Computed values

[PBEsol+D3(BJ)] CdZnSSe [Pmn21], (100) surface, 8.1 Å film: theoretical E_gap = 2.1 eV [observed: Cd0.5Zn0.5S0.5Se0.5 (wurtzite, P63mc): band gap = 2.43 eV (film, 300 K, optical transmission)]
[r2SCAN] CaTi2Ir3 [P4/mmm]: a-axis length = 3.061 Å, c lattice constant = 10.60 Å, calculated density = 11.91 g/cm^3, avg. NN distance rNN = 2.678 Å, min. internuclear distance = 2.567 Å
[r2SCAN] IrNi2Ge [P4/mmm], Cu incorporated on the Ir sublattice (CuIr), on 1 of 8 sublattice sites: density of states within about 0.4 eV of the Fermi energy = 0.720 states/eV per atom
[r2SCAN] Rb2AsOF5 [I4mm] (remark: doubtful): hole effective mass (harmonic mean over directions) = 4.182 mₑ
[OFR2] rock-salt ZrC [Fm-3m], Mn incorporated on the Zr sublattice (MnZr), on 1 of 16 sublattice sites: density of states within about 0.4 eV of the Fermi energy = 0.156 states/eV per atom, spin polarization around the Fermi energy = 0.77 %, net spin magnetic moment per cell = 2.853 μB, maximum spin magnetic moment on a single atom = 2.732 μB
[HSEsol] Na2ScCrSe4 [P2/m], Co substituting for Cr, 1 in 4 (remark: doubtful: the result may owe much to the strain of another method's geometry): theoretical largest spacing between adjacent energy levels near the Fermi level = 0.741 eV, theoretical energy separation between the highest filled and lowest empty states = 0.741 eV
[r2SCAN] Ca3PdAg2 [P4/mmm]: a-axis length = 3.629 Å, c lattice constant = 10.84 Å
[PBEsol] ordered InP0.875As0.125 [Pmmm], neutral As on the In site (AsIn) (site 3 of 4), vs. pure elements, 32 atoms/cell: formation energy E_f = 0.3 eV
[r2SCAN] V7Ru (100) surface [I4/mmm], d_slab = 8.4 Å: avg. NN distance rNN = 2.479 Å, distance between the top and bottom atomic planes of the slab = 6.309 Å, min. internuclear distance = 2.427 Å
[r²SCAN+D3(BJ)] NbTeS [P2/m]: volume = 23 A^3/atom
[optB86b-vdW] WMn2 [Fd-3m], Cr incorporated on the Mn sublattice (CrMn), on 1 of 16 sublattice sites (remark: doubtful: it includes the strain energy of another functional's geometry): substitution energy E_sub = 0.3 eV
[PBEsol] Cs2TeCl4Br2 [I4/mmm]: formation enthalpy = -1.4 eV/atom
[HSE06] CaBi2O4 (110) surface [Fdd2], d_slab = 8.2 Å: theoretical E_gap = 2.7 eV
[r2SCAN] Ti3B4 [C2/m], Ag substituting for Ti (7-fold site), 1 in 15: a-axis length = 4.457 Å, length of lattice vector b = 13.75 Å, c lattice constant = 3.036 Å, average bond length at the dopant site (7 nearest neighbors) = 2.442 Å, atomic volume change ΔΩ/Ω0 = 0.420 %
[HSEsol] Zr4WZn3 (110) surface [P4/mmm], d_slab = 11.8 Å (remark: doubtful: it includes the strain energy of another functional's geometry): specific surface energy = 2.1 J/m2
[r2SCAN] Sr5Ca2 [C2/c], (100) surface, 9.1 Å film (remark: doubtful): density of states within about 0.2 eV of the Fermi energy = 1.432 states/eV per atom
[HSE06] CaMg4La5 (110) surface [P4/mmm], d_slab = 5.6 Å (remark: doubtful: it includes the strain energy of another functional's geometry): specific surface energy = 0.7 J/m2
[r²SCAN+D3(BJ)-ATM+SOC] B2 YIn [Pm-3m]: density of states within about 0.4 eV of the Fermi energy = 0.522 states/eV per atom
[r2SCAN] V2Ru (001) surface [Cmcm], d_slab = 8.4 Å: avg. NN distance rNN = 2.510 Å, distance between the top and bottom atomic planes of the slab = 6.320 Å, min. internuclear distance = 2.433 Å
[PBEsol] 15R-ZnS (11-20) surface, d_slab = 5.7 Å: electron affinity χ = 3.5 eV [observed: ZnS (phase not stated): electron affinity = 3.9 eV (300 K)]
[r2SCAN] cubic spinel ZnGa2O4, Au incorporated on the Ga sublattice (AuGa), Au doping level: 12.5%: a-axis length = 8.428 Å, average bond length at the dopant site (6 nearest neighbors) = 2.178 Å, atomic volume change ΔΩ/Ω0 = 2.859 %
[PBEsol] YbCuSb2 (101) surface [P4/nmm], d_slab = 11.7 Å: WF = 4.6 eV
[r2SCAN] Cd2SeTe [P4/nmm], (100) surface, 4.2 Å film: ionization potential (IP) = 5.0 eV
[r2SCAN] CoAsS (010) surface [Pmn2_1], d_slab = 9.1 Å: density of states within about 0.2 eV of the Fermi energy = 0.273 states/eV per atom